First-principles data

K3NiO2 in P41212 / r2SCAN meta-GGA / cell length a: 6.024 Å / unit-cell parameter c: 13.74 Å; vs experiment: a = 6.028, c = 13.769 Å (single crystal, 50 K, single-crystal X-ray diffraction)
Sr14CaMg in P4/mmm, neutral Ca_Sr center (site 3 of 5), 32-atom cell, from the pure elements / HSE06 hybrid DFT (remark: doubtful: it includes the strain energy of another functional's geometry) / formation energy: 0.00 eV
Ba3Zr2TaO9 in P-3m1, neutral Zr_Ba center (site 2 of 2), 30-atom cell, from the pure elements / DFT-LDA (remark: doubtful: it includes the strain energy of another functional's geometry) / formation energy: 4.02 eV
BaCaCu2Si2 in P-3m1, neutral Ca interstitial, 24-atom cell / DFT (PBEsol) / density of states within about 0.4 eV of the Fermi energy: 0.523 states/eV per atom
LaZrCu in Cmcm, (0 0 1) slab, 7.4 Å film / r2SCAN meta-GGA / specific surface energy: 1.25 J/m^2
K2RuBr6 in C2/m / HSE06 hybrid DFT / calculated gap between the highest occupied and lowest unoccupied levels: 1.441 eV / largest single-site spin moment (m_max): 1.626 μB
Hf2CuGa in Fm-3m, (1 1 0) slab, 6.9 Å film / r2SCAN meta-GGA / specific surface energy: 1.81 J/m^2
Sr4GaBi in C2/c / r2SCAN meta-GGA / cell length a: 10.46 Å / b-axis lattice constant: 14.91 Å / unit-cell parameter c: 7.399 Å / crystal density: 4.298 g cm⁻³ / mean distance to the closest neighbouring atom: 3.333 Å / β (conventional cell): 122.6 deg
YAuSi in P6_3mc, (11-20) slab, 4.3 Å film / HISS+SOC / ionization potential (IP): 4.50 eV
W6IrCo in Pm-3, Au substituting for Ir, 1 in 4 / MACE-MPA-0 (machine-learned potential) / substitutional energy: 1.60 eV
Pd2CuSn in P4/mmm, neutral Cu-on-Sn antisite, 32-atom cell / r2SCAN meta-GGA / density of states within about 0.4 eV of the Fermi energy: 0.386 states/eV per atom
MgZn5Sc3As6 in R3 / r2SCAN meta-GGA / density of states within about 0.4 eV of the Fermi energy: 0.435 states/eV per atom / energy relative to the composition-weighted average of Mg2ScAs2 and Zn2ScAs2 in their P-3m1 forms: 0.320 meV per atom
RbCuF3 in I4/mcm / DFT (PBEsol) / bulk modulus B: 41 GPa
ordered Sr0.5Ca1.5RhAgN in Fmmm / MACE-MPA-0 (machine-learned potential) / formation energy: -0.48 eV atom⁻¹
D022 TaPd3, Sc_Pd center (site 1 of 2), 1 in 27 / TM / density of states within about 0.4 eV of the Fermi energy: 0.465 states/eV per atom
ordered ZnSe0.5Te0.5 in Cm, (0 1 0) slab, 10.4 Å film / DFT (PBEsol) / conduction band minimum below the vacuum level: 3.66 eV
Ba2Ag3In4Ga in C222, Pb substituting for In (site 3 of 3), 1 in 12 / r2SCAN meta-GGA / cell length a: 6.765 Å / b-axis lattice constant: 6.760 Å / unit-cell parameter c: 11.76 Å / average bond length at the dopant site (5 nearest neighbors): 2.910 Å / change in cell volume per atom: 0.484 %
Ti3InS6 in R-3, (11-20) surface, 8.7 Å film / r²SCAN+D3(BJ)-ATM / work function φ: 5.02 eV
Mn3Ga2Al2 in C2/m, (1 0 0) slab, 8.1 Å film / DFT (PBEsol) / work function φ: 4.39 eV
aluminium nitride in P4_2/mnm / r2SCAN meta-GGA / atomic volume: 10.8 A^3/atom; vs experiment: AlN (P63mc): volume 10.43 Å³/atom (diffraction)
ZrVMoGe2 in Pmc2_1 / HSE06 hybrid DFT / calculated electronic band gap: 0.00 eV
Rb2CoNi2S4 in Fmmm, neutral Co vacancy, 36-atom cell / r²SCAN+rVV10 / total spin magnetic moment of the cell: 5 μB / largest single-site spin moment (m_max): 1.472 μB
Zr2Co2Al in P4/mbm, neutral O interstitial, 30-atom cell / r2SCAN meta-GGA / largest displacement of a host atom: 0.761 Å
germanium(IV) oxide in Pnma, (1 0 0) slab, 4.8 Å film / r2SCAN meta-GGA / conduction band minimum below the vacuum level: 4.48 eV
BaSr2CrF8 in P-1 / MS1 / largest single-site spin moment (m_max): 3.716 μB
Fe2Ir3Zn in P4/mmm, (1 0 1) slab, 10.4 Å film / DFT-LDA (remark: doubtful: it includes the strain energy of another functional's geometry) / specific surface energy: 3.29 J/m^2
tricalcium divanadate in C2/m / HSE06 hybrid DFT (remark: doubtful) / orientationally averaged effective hole mass (harmonic average): 2.230 m_0
GaSn2Sb in I-42d, (1 1 0) slab, 6.7 Å film / optB88-vdW / work function φ: 4.44 eV
HfIn2, (010)-oriented slab, about 14 Å thick, with Cd for the outermost In / HISS / density of states within about 0.2 eV of the Fermi energy: 0.446 states/eV per atom
CoNi in Pnma / HSE03 / calculated electronic band gap: 0.00 eV
hexagonal Ti3Sn, (10-10) slab, 15.2 Å film / r²SCAN+SOC (remark: doubtful: it includes the strain energy of another functional's geometry) / specific surface energy: 1.66 J/m^2
Pt3SeS5 in Cm / rVV10 / minimum optical phonon frequency ω_min at the Γ point (imaginary modes negative): 77.68 cm^-1